formula & space group & system & method & remark & result & experiment \\
\hline
tetragonal Pd4Se & P-42_1c & (001) biaxial strain, ε = -3% & PET-OMat-S (machine-learned potential) & without LO-TO splitting & maximum zone-center phonon frequency (no LO-TO splitting) 226 1/cm & - \\
orthorhombic ordered InP0.6As0.4 & Imm2 & - & PET-MAD-S 1.6+D3(BJ) (machine-learned potential) & - & mean atomic volume 26.4 Å³/atom & - \\
triclinic KScGeBr3Cl3 & P1 & - & r2SCAN meta-GGA & without LO-TO splitting & maximum zone-center phonon frequency (no LO-TO splitting) 298 1/cm & - \\
HfZrIn & P4/nmm & - & PET-OMat-S (machine-learned potential) & - & lowest ω_opt(Γ) (< 0 if imaginary) 64.27 1/cm & - \\
hexagonal KZnAs & P-6m2 & - & DFT-LDA & - & mean atomic volume 25.0 Å³/atom & KZnAs (P63/mmc): volume = 26.43 Å³/atom (diffraction) \\
cubic HfRuIrAl & F-43m & - & r2SCAN+rVV10 & - & enthalpy of formation -1.07 eV per atom & - \\
HfFeIrGa & F-43m & - & HISS & - & computed VBM–CBM gap 1.63 eV & - \\
wurtz-kesterite Ag2ZnSiS4 & - & - & HSE06 hybrid DFT & - & mean atomic volume 21.2 Å³/atom & - \\
monoclinic Pd2Au & C2/c & - & r2SCAN meta-GGA & - & resistivity ρ at 300 K 19.0 micro-ohm cm & - \\
hexagonal MoPd5 & P-62m & - & DFT-LDA & - & mean atomic volume 14.2 Å³/atom & - \\
trigonal Hg6SSe5 & P3m1 & - & r2SCAN meta-GGA & - & enthalpy of formation -0.24 eV per atom & - \\
MnP-type palladium monosilicide & - & (001) biaxial strain, ε = -1% & HSE06 hybrid DFT & without LO-TO splitting & maximum zone-center phonon frequency (no LO-TO splitting) 398 1/cm & - \\
Mn5Si & Cmmm & at 6 GPa & GGA-PBEsol & - & computed VBM–CBM gap 0.00 eV & - \\
cubic MnRuNiAl & F-43m & [001] axis strained uniaxially by +1.5% & GGA-PBEsol & - & average DOS within approximately ±0.2 eV of the Fermi level 0.676 states/eV per atom; Fermi-surface average of v_F 1.580 10⁵ m/s; electron spin polarization in an energy window around E_F 69.93 %; maximum spin magnetic moment on a single atom 3.112 Bohr magnetons; strain energy per atom 1.421 meV/atom; σ_uniaxial (tensile > 0) 2.339 GPa & - \\
hexagonal Ti3IrPdIn3 & P-6 & - & r2SCAN meta-GGA & - & computed VBM–CBM gap 0.00 eV & - \\
cubic nickel monoaluminide (NiAl) & P2_13 & - & EAM (force field) & - & lowest ω_opt(Γ) (< 0 if imaginary) 64.15 1/cm & - \\
orthorhombic SrPb4S5 & Immm & - & evGW0@PBEsol & - & computed VBM–CBM gap 1.37 eV & - \\
hexagonal LiSrSb & P6_3/mmc & - & r2SCAN meta-GGA & - & computed E_g^dir 1.616 eV & - \\
GeSi5C6 & P3m1 & - & ωB97X & - & computed E_g^dir 9.243 eV & - \\
tetragonal gallium nitride (GaN) & P4_2/mnm & P = 12 GPa & GW (G₀W₀@HSE06) & - & computed E_g^dir 4.020 eV & GaN (P63mc) at ambient pressure: band gap = 3.4 eV (bulk) \\
tetragonal Y4Cu2LiAgC2 & I4/mmm & - & HSE06 hybrid DFT & - & compression modulus 84 GPa & - \\
Al2InGaAsSb3 & Amm2 & - & r2SCAN meta-GGA & - & lowest ω_opt(Γ) (< 0 if imaginary) 36.17 1/cm & - \\
trigonal ordered Rb0.5K0.5AuSe & P-3m1 & - & optPBE-vdW & - & enthalpy of formation -0.72 eV per atom & - \\
tetragonal molybdenum trioxide (MoO3) & P-42_1m & - & SG4 & - & maximum zone-centre vibrational frequency of the computational cell 995.5 1/cm & - \\
Hf2NbMo3 & R-3m & - & r2SCAN meta-GGA & - & resistivity ρ at 300 K 14.8 micro-ohm cm & - \\
orthorhombic ordered Ti0.25Zr0.75 & Pmm2 & - & rVV10 & doubtful: it includes the strain energy of another functional's geometry & enthalpy of formation 0.06 eV per atom & - \\
monoclinic HfSi4C5 & Cm & - & PET-OMat-S (machine-learned potential) & - & polycrystalline shear modulus in the Voigt-Reuss-Hill approximation 57.37 GPa; Young's modulus (Voigt–Reuss–Hill average) 151.2 GPa; Voigt-Reuss-Hill Poisson ratio ν_VRH 0.318; aggregate compressional wave velocity V_P 6.561 km/s; polycrystalline transverse sound velocity 3.390 km/s; θ_D from elastic constants 498.1 K & - \\
orthorhombic Ca2Pd2Zn & Immm & - & PET-OMAD-S (machine-learned potential) & - & lowest ω_opt(Γ) (< 0 if imaginary) 91.54 1/cm & - \\
cubic Cr2Ir & Fd-3m & - & PBEsol+DMFT & - & largest long-lived d-shell local moment in the paramagnetic state 0.143 Bohr magnetons; largest instantaneous d-shell magnetic moment 1.892 Bohr magnetons; quasiparticle mass enhancement 1.171 & - \\
monoclinic BaSiP2O8 & C2/m & [010] axis strained uniaxially by -2% & r2SCAN meta-GGA & - & strain energy per atom 4.116 meV/atom; σ_uniaxial (tensile > 0) -5.264 GPa & - \\
tetragonal PrTeF & P4/nmm & - & SevenNet-l3i5 (machine-learned potential) & - & polycrystalline shear modulus in the Voigt-Reuss-Hill approximation 31.29 GPa; Young's modulus (Voigt–Reuss–Hill average) 82.30 GPa; stiffness matrix element C11 119.6 GPa; stiffness matrix element C12 67.55 GPa; stiffness matrix element C13 56.62 GPa; stiffness matrix element C33 84.03 GPa & - \\
tetragonal TiNbMoSi & P4mm & - & r2SCAN+rVV10 & - & enthalpy of formation -0.39 eV per atom & - \\